Mn₃Sn (space group I4/mmm, #139) by LDA -> magnetic moment per atom 0.23 μ_B/atom
SiO2 (space group C2), -2% biaxial strain in the (001) plane by Tersoff (force field) -> cell volume per atom 18.3 Å³ per atom; vs experimental value: unstrained SiO2 (P3121): volume = 12.58 Å³/atom (diffraction)
AsGa₃N₄ (space group P3m1, #156) by PET-OMat-S (machine-learned potential) -> ΔHf -0.09 eV/atom
Si₂GeO₆ (space group C222, #21), +1% biaxial strain parallel to (001) by r²SCAN -> strain-induced change in total energy 0.906 meV atom⁻¹, average of the two in-plane principal stresses (tension taken as positive) 1.222 GPa